Simulation summary

| crystal | space group | system | functional | remark | result | measured |
|---|---|---|---|---|---|---|
| Ti2TaC | P63/mmc | at 20 GPa | r2SCAN | - | lattice parameter a 2.910 angstrom; lattice parameter c 14.16 angstrom; crystal density 9.230 g/cm3; average nearest-neighbor distance 2.267 angstrom; shortest Ti–X distance (X in the first shell) 2.060 angstrom; largest Ti–ligand distance in the first coordination shell 2.060 angstrom | - |
| GeSeS | P-4m2 | - | rev-vdW-DF2 | - | lattice parameter a 3.610 angstrom; lattice parameter c 11.01 angstrom; crystal density 4.250 g/cm3; average nearest-neighbor distance 2.337 angstrom | GeSeS (α): density 4 g/cm³ |
| Ga8P7As | Fmm2 | - | r2SCAN | - | lattice parameter a 7.743 angstrom; length of lattice vector b 15.49 angstrom; lattice parameter c 10.95 angstrom; crystal density 4.298 g/cm3; average nearest-neighbor distance 2.362 angstrom | - |
| H4MnO2Cl2 | C2/m | - | r2SCAN | not the ground state | lattice parameter a 7.341 angstrom; length of lattice vector b 8.651 angstrom; lattice parameter c 3.685 angstrom; crystal density 2.324 g/cm3; average nearest-neighbor distance 1.378 angstrom; lattice angle β of the conventional cell 98.83 deg | a = 7.406, b = 8.803, c = 3.688 Å (298 K, X-ray powder diffraction, on the paper's own axes), density 2.272 g/cm³ (pycnometry) |
| cobalt digermanide | P42/mnm | - | r2SCAN | - | lattice parameter a 5.639 angstrom; lattice parameter c 3.117 angstrom; crystal density 6.842 g/cm3; average nearest-neighbor distance 2.281 angstrom; shortest Ge–X distance (X in the first shell) 2.281 angstrom; largest Ge–ligand distance in the first coordination shell 2.311 angstrom | CoGe2 (face-centered orthorhombic): density 7.5 g/cm³ |
| GeSbF5 | P1 | - | rev-vdW-DF2 | - | lattice parameter a 5.885 angstrom; length of lattice vector b 6.265 angstrom; lattice parameter c 7.188 angstrom; crystal density 4.295 g/cm3; average nearest-neighbor distance 1.969 angstrom | - |
| intermetallic MnFe6 | C2/m | +2% uniaxial strain parallel to [010] | PBEsol | not the ground state; doubtful | lattice parameter a 10.48 angstrom; length of lattice vector b 2.460 angstrom; lattice parameter c 5.917 angstrom; crystal density 9.138 g/cm3; average nearest-neighbor distance 2.408 angstrom; shortest Fe–X distance (X in the first shell) 2.403 angstrom | - |
| Ag2HgSiSe3Te | Cm | under biaxial strain of -1.5% in the (010) plane | HSE06 | - | lattice parameter a 8.374 angstrom; length of lattice vector b 8.511 angstrom; lattice parameter c 7.309 angstrom; crystal density 6.228 g/cm3; average nearest-neighbor distance 2.449 angstrom; shortest Se–X distance (X in the first shell) 2.281 angstrom | - |
| LaZrN2 | R-3m | - | r2SCAN | - | lattice parameter a 3.387 angstrom; lattice parameter c 17.65 angstrom; crystal density 7.332 g/cm3; average nearest-neighbor distance 2.378 angstrom; shortest La–X distance (X in the first shell) 2.612 angstrom; largest La–ligand distance in the first coordination shell 2.612 angstrom | - |
| Ca2CdPSb | Cmc21 | -0.5% uniaxial strain along [100] | r2SCAN | - | lattice parameter a 4.348 angstrom; length of lattice vector b 16.33 angstrom; lattice parameter c 7.614 angstrom; crystal density 4.242 g/cm3; average nearest-neighbor distance 2.791 angstrom; shortest Ca–X distance (X in the first shell) 2.858 angstrom | - |
| Ba3Sr2CaPd3Ag3 | C2 | - | r2SCAN | - | lattice parameter a 10.43 angstrom; length of lattice vector b 11.75 angstrom; lattice parameter c 6.455 angstrom; crystal density 5.754 g/cm3; average nearest-neighbor distance 3.048 angstrom; lattice angle β of the conventional cell 112.0 deg | - |
| Ag2GeSiTe4 | Fmm2 | +1% uniaxial strain parallel to [001] | HSE06 | - | lattice parameter a 8.236 angstrom; length of lattice vector b 9.810 angstrom; lattice parameter c 12.30 angstrom; crystal density 5.526 g/cm3; average nearest-neighbor distance 2.632 angstrom; shortest Te–X distance (X in the first shell) 2.488 angstrom | - |
| InAl4NSb4 | I-4 | 1 GPa | HSE06 | - | lattice parameter a 9.133 angstrom; lattice parameter c 5.808 angstrom; crystal density 4.962 g/cm3; average nearest-neighbor distance 2.312 angstrom; average of the 4 shortest interatomic distances from the N site 1.943 angstrom | - |
| AgAl3Bi2Se2 (silver aluminum bismuth selenide) | P-4m2 | 3 GPa | HSE06 | - | lattice parameter a 4.218 angstrom; lattice parameter c 12.07 angstrom; crystal density 5.912 g/cm3; average nearest-neighbor distance 2.551 angstrom; shortest Al–X distance (X in the first shell) 2.456 angstrom; largest Al–ligand distance in the first coordination shell 2.658 angstrom | - |
| silver dicyanamide | Pnma | 2 GPa | r2SCAN | - | lattice parameter a 16.02 angstrom; length of lattice vector b 3.327 angstrom; lattice parameter c 5.954 angstrom; crystal density 3.639 g/cm3; average nearest-neighbor distance 1.341 angstrom; shortest C–X distance (X in the first shell) 1.170 angstrom | AgC2N3 (Pnma): a = 16.133, b = 3.612, c = 5.983 Å (diffraction, on the paper's own axes) |
| Ruddlesden-Popper strontium orthostannate | I4/mmm | 3 GPa | HSE06 | - | lattice parameter a 4.027 angstrom; lattice parameter c 12.54 angstrom; crystal density 5.849 g/cm3; average nearest-neighbor distance 2.129 angstrom | Sr2SnO4 (K2MgF4 type, I4/mmm) at ambient pressure: a = 4.037, c = 12.53 Å |